Computed values

formula	symmetry	theory	remark	highest zone-center phonon frequency [cm⁻¹]	experimental value
V2O5 (vanadium oxide)	Fdd2, #43	r²SCAN	without LO-TO splitting	1070	V2O5 (Pmmn): highest zone-centre phonon = 992 cm⁻¹ (Raman spectroscopy)
ZrO(SeO3)	Pnma	r²SCAN	without LO-TO splitting	958	-
ilmenite-type NbNaO3	R-3, #148	r2SCANh	without LO-TO splitting	810	-
Ga4V2O11 (gallium vanadium oxide)	P213, #198	r²SCAN	without LO-TO splitting	1083	-
CuMgTiO4	Imma	r2SCAN+U	without LO-TO splitting	698	-
NaK2SbSe2S2	Fmm2, #42	r2SCAN+rVV10	without LO-TO splitting	357	-
BiInO3	Pnma	r2SCANh	without LO-TO splitting	578	-
Sn3GeS4	R3, #146	r2SCANh	without LO-TO splitting	292	-
NbTiHgLiO6	Pc, #7	HSE06	without LO-TO splitting	862	-
HgSiO3	R-3, #148	r2SCAN0	without LO-TO splitting	1131	-
PbLaBi3Nb2O11Te	P21	r²SCAN	without LO-TO splitting	870	-
TiBaOF4	C2, #5	r2SCANh	without LO-TO splitting	761	-
SrCN2	I4/mcm, #140	r2SCANh	without LO-TO splitting	2043	-
CaAl2O4	P21/m	r²SCAN	without LO-TO splitting	703	-
Ge4SiO4TeSe5	P-4, #81	r²SCAN	without LO-TO splitting	1000	-
Zn2ZrTiN4 (zinc zirconium titanium nitride)	Pmc21, #26	r²SCAN	without LO-TO splitting	751	-
LuMgAuS3 (lutetium magnesium gold sulfide)	R3m, #160	HSEsol	without LO-TO splitting	412	-
Tm2ZrO5 (thulium zirconium oxide)	Cmcm, #63	r2SCAN0	without LO-TO splitting	742	-
K4ZnO3 (potassium zinc oxide)	Cc, #9	r²SCAN	without LO-TO splitting	540	-
BOF	Pbca, #61	r²SCAN	without LO-TO splitting	1415	-
NaLi7Zn4Se4S4	P3m1	r²SCAN	without LO-TO splitting	452	-
Nb3Sb3O13	Cm, #8	HSE06	without LO-TO splitting	928	-
Mg4BeSi10O25	Ccc2	r²SCAN	without LO-TO splitting	1253	-
Ta2VO6 (tantalum vanadium oxide)	P42/mnm, #136	HSEsol	without LO-TO splitting	880	-